Computed values

According to revPBE, the bismuth iron gallium oxide Bi$_{2}$FeGaO$_{6}$ (space group R3, rhombohedral) has a magnetic moment per atom of 0.5 Bohr magnetons per atom. At the RPBE level, MgCu2-type dysprosium dialuminide shows a magnetic moment per atom of 1.7 Bohr magnetons per atom. Experimentally, it has a net moment of 3.32 μB/atom (give or take 0.1, extrapolated to infinite field, at 2 K, by magnetometry, on a polycrystal). At the rVV10 level, VSiC$_{2}$ (space group P$\bar{4}$m2, tetragonal) shows a magnetic moment per atom of 0.2 Bohr magnetons per atom. According to vdW-DF-C09, HfVTi2O8 (space group Cmmm) (+0.8% uniaxial strain along [100]) has a magnetic moment per atom of 0.1 Bohr magnetons per atom. According to DFT-LDA, Mn$_{2}$AsCl (space group P4mm, tetragonal) (-1.2% (001) biaxial strain) has a magnetic moment per atom of 0.0 Bohr magnetons per atom. At the LAK level, perovskite gadolinium scandate (+1% (001) biaxial strain) shows a magnetic moment per atom of 1.4 Bohr magnetons per atom. According to PBE+U, the bismuth iron vanadium oxide BiFeVO$_{5}$ (space group P$\bar{1}$, triclinic) has a magnetic moment per atom of 0.5 Bohr magnetons per atom. According to GGA-PBEsol, the zirconium molybdenum indium telluride Zr$_{2}$Mo$_{2}$InTe$_{8}$ (space group Imm2, orthorhombic) ((001) plane strained biaxially by +1%, remaining dimensions unchanged) has a magnetic moment per atom of 0.0 Bohr magnetons per atom. According to GGA-PBE, Mn$_{2}$Co$_{4}$TlGa intermetallic (space group R$\bar{3}$m, rhombohedral) has a magnetic moment per atom of 1.1 Bohr magnetons per atom. At the r2SCAN+D3(BJ) level, the titanium vanadium niobium oxide TiV$_{2}$NbO$_{8}$ (space group Cmmm, orthorhombic) (+2.4% (100) biaxial strain) shows a magnetic moment per atom of 0.2 Bohr magnetons per atom. According to GGA-PBE, CoCuAl intermetallic (space group Pm, monoclinic) (at 7.5 GPa) has a magnetic moment per atom of 0.2 Bohr magnetons per atom. According to WC, Cr$_{2}$ZrCN$_{2}$ (space group I4mm, tetragonal) (-2.4% (001) biaxial strain) has a magnetic moment per atom of 0.7 Bohr magnetons per atom. At the r2SCAN meta-GGA level, TiNiAl$_{2}$ intermetallic (space group Fm$\bar{3}$m, cubic) shows a magnetic moment per atom of 0.5 Bohr magnetons per atom. According to GGA-PBEsol, the manganese cobalt nitride Mn$_{3}$CoN (space group R3m, rhombohedral) has a magnetic moment per atom of 0.8 Bohr magnetons per atom. According to DFT-LDA, MnFeCo$_{3}$Ni$_{3}$ intermetallic (space group P$\bar{4}$m2, tetragonal) ((001) plane strained biaxially by +3.6%, remaining dimensions unchanged) has a magnetic moment per atom of 1.4 Bohr magnetons per atom. At the PBE+U level, Ca$_{2}$VGe$_{2}$O$_{8}$ (space group P4bm, tetragonal) shows a magnetic moment per atom of 0.1 Bohr magnetons per atom.